Computed values

LuFeGa5 [P4/mmm] | DFT (r2SCAN) | net magnetic moment μ 0.00 μB per atom
potassium barium hafnium oxide K2BaHfO4 [P2/c, monoclinic] | DD-r2SCANH with spin-orbit coupling | DD-r²SCANH E_g(min. direct) − E_g(fundamental) 0.00 eV
Pb2GeSiO6 [R-3] | r2SCAN+rVV10 | calculated energy gap 3.02 eV
potassium nickel cobalt telluride KNiCoTe2 [I-4m2, tetragonal] | r2SCAN+rVV10 | heat of formation -0.40 eV/atom
Re-Mn-Ru compound ReMnRu [Amm2, orthorhombic] | DFT (r2SCAN) | calculated energy gap 0.00 eV
alpha-NaMnO2 [C2/m, monoclinic] | r2SCAN+rVV10 | net magnetic moment μ 0.00 μB per atom
nickel beryllium silicide Ni2BeSi [Fm-3m, cubic] | DFT (r2SCAN) | dissimilarity of the filled nickel d states to those of palladium 0.38 eV
calcium manganese silicide CaMnSi2 [Cmcm, orthorhombic] | DFT (r2SCAN) | maximum on-site magnetic moment 3.35 μB | magnetisation μ_0M 0.00 T | magnitude of the spin polarization at the Fermi level 0.0 % | min(E_non-FM) − E_FM -84 meV per magnetic atom
cobalt aluminum boride CoAlB [P4/nmm, tetragonal] | DFT (r2SCAN) | calculated energy gap 0.00 eV
NaB3O5 [P2_1, monoclinic] | DFT (PBE) | calculated energy gap 5.58 eV
Cs3NiO4 [P21/m] | DFT (r2SCAN) | heat of formation -1.18 eV/atom
inverse spinel NiFe2O4 [Imma, orthorhombic], transition: Curie | r2SCAN+U fit to orders, Monte Carlo | Curie temperature from energy mapping 718 K [measured: NiFe2O4 (trevorite, Fd-3m): Curie temperature 585 °C]
BiCuOS [P4/nmm, tetragonal] | DFT (PBE) | calculated energy gap 0.46 eV [measured: band gap 1.07 eV (powder, infrared diffuse reflectance)]
Th2FeAl4Ge2 [I4/mmm] | DFT (r2SCAN) | heat of formation -0.51 eV/atom
cerium niobium oxide CeNb3O9 [Ima2, orthorhombic] | r2SCAN+U | ρ 5.12 g/cm^3 | energy above the lowest-energy combination of other phases 47 meV atom⁻¹
lithium nickel oxide Li5Ni3O8 [Cm, monoclinic] | DFT (r2SCAN) | heat of formation -1.61 eV/atom